Simulation summary

crystal & symmetry & functional & remark & result & experiment \\
\hline
trigonal EuO$_{3}$P & P$\bar{3}$m1, no. 164 & r2SCAN+rVV10 & the magnetic order is undecided & maximum atomic magnetic moment μ$_{max}$ 6.81 Bohr magnetons; net magnetization 1.19 T; energy of the lowest non-ferromagnetic order relative to the ferromagnetic state 0.0 meV per magnetic atom & - \\
Nd2FeAlO6 & P21/c & DFT-HSE06 & 4f moments left out & maximum atomic magnetic moment μ$_{max}$ 4.03 Bohr magnetons; net magnetization 0.00 T; energy of the lowest non-ferromagnetic order relative to the ferromagnetic state -8 meV per magnetic atom & - \\
O3-potassium chromite & - & DFT-PBE & - & maximum atomic magnetic moment μ$_{max}$ 2.38 Bohr magnetons; net magnetization 0.00 T; energy of the lowest non-ferromagnetic order relative to the ferromagnetic state -24 meV per magnetic atom & - \\
orthorhombic Ga$_{8}$Pt$_{3}$U$_{3}$ & Immm, no. 71 & DFT-r2SCAN & the magnetic order is undecided & maximum atomic magnetic moment μ$_{max}$ 2.65 Bohr magnetons; net magnetization 0.39 T; magnitude of the spin polarisation P at the Fermi energy 53 %; energy of the lowest non-ferromagnetic order relative to the ferromagnetic state 1 meV per magnetic atom & - \\
orthorhombic BaCoO$_{2}$ & Cmce, no. 64 & DFT-r2SCAN & - & maximum atomic magnetic moment μ$_{max}$ 2.23 Bohr magnetons; net magnetization 0.00 T; energy of the lowest non-ferromagnetic order relative to the ferromagnetic state -79 meV per magnetic atom & - \\
Gd2MnC2Br & Amm2 & r2SCAN+rVV10 & the magnetic order is undecided & maximum atomic magnetic moment μ$_{max}$ 7.02 Bohr magnetons; net magnetization 0.00 T; magnitude of the spin polarisation P at the Fermi energy 0.0 %; energy of the lowest non-ferromagnetic order relative to the ferromagnetic state -34.4 meV per magnetic atom & - \\
monoclinic Fe$_{2}$Li$_{3}$O$_{5}$ & C2, no. 5 & r2SCAN+U & - & maximum atomic magnetic moment μ$_{max}$ 3.96 Bohr magnetons; net magnetization 0.53 T; energy of the lowest non-ferromagnetic order relative to the ferromagnetic state -45 meV per magnetic atom & - \\
triclinic F$_{3}$FeLi & P1, no. 1 & DFT-r2SCAN & - & maximum atomic magnetic moment μ$_{max}$ 3.47 Bohr magnetons; net magnetization 0.44 T & - \\
NaFeS2 & R3m & DFT-r2SCAN & - & maximum atomic magnetic moment μ$_{max}$ 3.77 Bohr magnetons; net magnetization 0.00 T; energy of the lowest non-ferromagnetic order relative to the ferromagnetic state -97 meV per magnetic atom & - \\
triclinic F$_{6}$O$_{2}$Pt & P$\bar{1}$, no. 2 & DFT-r2SCAN & - & maximum atomic magnetic moment μ$_{max}$ 0.53 Bohr magnetons; net magnetization 0.00 T; magnitude of the spin polarisation P at the Fermi energy 100 %; energy of the lowest non-ferromagnetic order relative to the ferromagnetic state 15 meV per magnetic atom & - \\
tetragonal Al$_{8}$Fe$_{4}$Mg & I4/mmm, no. 139 & DFT-r2SCAN & - & maximum atomic magnetic moment μ$_{max}$ 2.00 Bohr magnetons; net magnetization 0.47 T; magnitude of the spin polarisation P at the Fermi energy 29 %; energy of the lowest non-ferromagnetic order relative to the ferromagnetic state 7.3 meV per magnetic atom & - \\
Bi4MnTe4 & R-3m & r2SCAN+rVV10 & - & maximum atomic magnetic moment μ$_{max}$ 4.47 Bohr magnetons; net magnetization 0.00 T; magnitude of the spin polarisation P at the Fermi energy 0.0 %; energy of the lowest non-ferromagnetic order relative to the ferromagnetic state -1 meV per magnetic atom & - \\
Cu3MnSeS3 & R3m & r2SCAN+rVV10 & - & maximum atomic magnetic moment μ$_{max}$ 2.46 Bohr magnetons; net magnetization 0.00 T; energy of the lowest non-ferromagnetic order relative to the ferromagnetic state -4 meV per magnetic atom & - \\
monoclinic perovskite bismuth manganite & C2/c, no. 15 & r2SCAN+U & - & maximum atomic magnetic moment μ$_{max}$ 3.42 Bohr magnetons; net magnetization 0.75 T; energy of the lowest non-ferromagnetic order relative to the ferromagnetic state 28.9 meV per magnetic atom & saturation moment per atom = 0.72 μB (monoclinic distorted perovskite, ceramic, 5 K, magnetometry); BiMnO3 (monoclinic perovskite, C2): ordered moment = 3.2 μB (for Mn, 20 K, neutron powder diffraction) \\
orthorhombic Co$_{2}$H$_{3}$Mn & Immm, no. 71 & DFT-r2SCAN & - & maximum atomic magnetic moment μ$_{max}$ 2.97 Bohr magnetons; net magnetization 0.00 T; magnitude of the spin polarisation P at the Fermi energy 0.0 %; energy of the lowest non-ferromagnetic order relative to the ferromagnetic state -4.9 meV per magnetic atom & - \\
tetragonal CdCl$_{6}$Cs$_{2}$Mn & P4/mmm, no. 123 & r2SCAN+U & - & maximum atomic magnetic moment μ$_{max}$ 4.50 Bohr magnetons; net magnetization 0.00 T; energy of the lowest non-ferromagnetic order relative to the ferromagnetic state -15 meV per magnetic atom & - \\
orthorhombic B$_{2}$CeRh$_{2}$ & Fddd, no. 70 & DFT-r2SCAN & the magnetic order is undecided & maximum atomic magnetic moment μ$_{max}$ 0.93 Bohr magnetons; net magnetization 0.00 T; magnitude of the spin polarisation P at the Fermi energy 0.0 %; energy of the lowest non-ferromagnetic order relative to the ferromagnetic state -3 meV per magnetic atom & - \\
tetragonal CoFe$_{7}$N & I$\bar{4}$m2, no. 119 & DFT-r2SCAN & - & maximum atomic magnetic moment μ$_{max}$ 3.00 Bohr magnetons; net magnetization 2.38 T; magnitude of the spin polarisation P at the Fermi energy 29 %; energy of the lowest non-ferromagnetic order relative to the ferromagnetic state 162 meV per magnetic atom & - \\
monoclinic Fe$_{2}$NiO$_{6}$Ti & Pc, no. 7 & r2SCAN+U & - & maximum atomic magnetic moment μ$_{max}$ 3.93 Bohr magnetons; net magnetization 0.00 T; energy of the lowest non-ferromagnetic order relative to the ferromagnetic state -123 meV per magnetic atom & - \\
Cs2NiPdF6 & Fm-3m & r2SCAN+U & - & maximum atomic magnetic moment μ$_{max}$ 1.71 Bohr magnetons; net magnetization 0.00 T & - \\
ilmenite CoMnO$_{3}$ & - & r2SCAN+rVV10 & - & maximum atomic magnetic moment μ$_{max}$ 2.46 Bohr magnetons; net magnetization 0.00 T; energy of the lowest non-ferromagnetic order relative to the ferromagnetic state -115 meV per magnetic atom & saturation magnetisation = 0.161 T (ilmenite, 298 K) \\
monoclinic CoFeNaO$_{3}$ & Cc, no. 9 & r2SCAN+U & - & maximum atomic magnetic moment μ$_{max}$ 3.69 Bohr magnetons; net magnetization 0.00 T; energy of the lowest non-ferromagnetic order relative to the ferromagnetic state -136 meV per magnetic atom & - \\
tetragonal Be$_{8}$Mn$_{4}$Sc & I4/mmm, no. 139 & DFT-r2SCAN & - & maximum atomic magnetic moment μ$_{max}$ 2.56 Bohr magnetons; net magnetization 0.00 T; magnitude of the spin polarisation P at the Fermi energy 0.0 %; energy of the lowest non-ferromagnetic order relative to the ferromagnetic state -171.7 meV per magnetic atom & - \\
tetragonal Ba$_{2}$O$_{6}$TiU & I4/mmm, no. 139 & r2SCAN+U & - & maximum atomic magnetic moment μ$_{max}$ 0.88 Bohr magnetons; net magnetization 0.00 T; energy of the lowest non-ferromagnetic order relative to the ferromagnetic state -2 meV per magnetic atom & - \\